DFT results

When Au3 Pt1 (C2/m, #12) (+2.4% biaxial strain in the (001) plane) is calculated with optB88-vdW, the average volume per atom is 18 Å3/atom. We ran r2SCAN+rVV10 on Sc2 Sn2 Te5 (P-3m1, #164) and found that its average volume per atom is 31 Å3/atom. When In2SnTeO8 (Cmmm) (at 2 GPa) is calculated with rev-vdW-DF2, the average volume per atom is 13 Å3/atom. We ran HSE06 on Be2 Cl5 Cs1 (C2, #5) and found that its average volume per atom is 27 Å3/atom. When Al4 Cu3 Ti1 (P4/mmm, #123) is calculated with SevenNet-l3i5 (machine-learned potential) (remark: doubtful: it relaxed to a cell whose proportions differ from the given one's by over 8%), the average volume per atom is 14 Å3/atom. We ran PET-OMat-S (machine-learned potential) on Ir1 Ni3 Pt5 (P31m, #157) and found that its average volume per atom is 14 Å3/atom. When wurtzite aluminium antimonide is calculated with PBEsol, the average volume per atom is 29 Å3/atom. As measured, AlSb (F-43m) has a volume of 28.86 Å³/atom (diffraction). When K2 O2 Pd1 (Immm, #71) is calculated with r²SCAN, the average volume per atom is 16 Å3/atom. When Al2 Sr1 Y1 (Fm-3m, #225) is calculated with WC, the average volume per atom is 26 Å3/atom. When tantalum(II) oxide (TaO) (P4/nmm, #129) is calculated with optPBE-vdW, the average volume per atom is 12 Å3/atom. As measured, TaO (Fm-3m) has a volume of 10.50 Å³/atom (diffraction). When Al1 B5 N6 (P3m1, #156) (at 10 GPa) is calculated with TPSS, the average volume per atom is 7 Å3/atom. We ran r2SCAN+D3(BJ) on Al2 N1 Ti6 (Fm-3m, #225) and found that its average volume per atom is 15 Å3/atom. We ran PET-MAD-S 1.6 (machine-learned potential) on dimagnesium silicate (Mg$_{2}$SiO$_{4}$) (Fd-3m, #227) (+3% uniaxial strain along [111]) and found that its average volume per atom is 10 Å3/atom. Measurements on unstrained Mg2SiO4 (Fd-3m) find a volume of 9.36 Å³/atom (diffraction). We ran PET-MAD-S 1.6 (machine-learned potential) on BeSe (P42/mnm) (-1% uniaxial strain along [001]) and found that its average volume per atom is 18 Å3/atom. We ran PBEsol on ordered In$_{0.5}$Ga$_{0.5}$N (R3m, #160) and found that its average volume per atom is 13 Å3/atom. When Sr2WO5 (C2/c) (+2.4% biaxial strain in the (001) plane) is calculated with GAM, the average volume per atom is 16 Å3/atom.